DFT results

With r2SCAN meta-GGA, we obtain for Sc4Se3Si (I4/mmm) (uniaxial strain ∥ [100]: -2%) (remark: without LO-TO splitting) a top zone-centre optical mode of 365 cm-1.
Calculations on calcium platinum lead oxide (CaPtPb2O6) (Cmmm) with r2SCAN meta-GGA yield a wavenumber of the lowest-lying optical phonon at the Brillouin zone centre (negative if imaginary) of 72.02 cm-1.
Calculations on Ga2AlB2Sb5 (R3m) with r2SCAN meta-GGA yield a mean atomic volume of 24.6 Å³ per atom.
With r2SCAN meta-GGA, we obtain for La2Ni8SiGe (Immm) a mean atomic volume of 14.3 Å³ per atom.
With HSE06 hybrid DFT, we obtain for intermetallic V6Mo3Ti2Cr (Immm) a density of states within about 0.4 eV of the Fermi energy of 0.949 states/eV per atom and a ΔE_mix vs. Fm-3m V2MoCr and Fm-3m V2MoTi of -21.49 meV/atom.
Calculations on MgCN2 (R-3m) (-2% biaxial strain in the (0001) plane) with DFT-LDA yield a mean atomic volume of 10.3 Å³ per atom.
Experiment gives unstrained GeO8P2Sr (C2/c) a volume of 12.17 Å³/atom (293 K, diffraction). Calculations on yavapaiite-type GeO8P2Sr (C2/m) (uniaxial strain ∥ [010]: -1%) with DFT (PBEsol) yield a mean atomic volume of 12.2 Å³ per atom.
With PET-MAD-S 1.6 (machine-learned potential), we obtain for ZrHfGe2Sb2 (P4mm) (remark: without LO-TO splitting) a top zone-centre optical mode of 209 cm-1.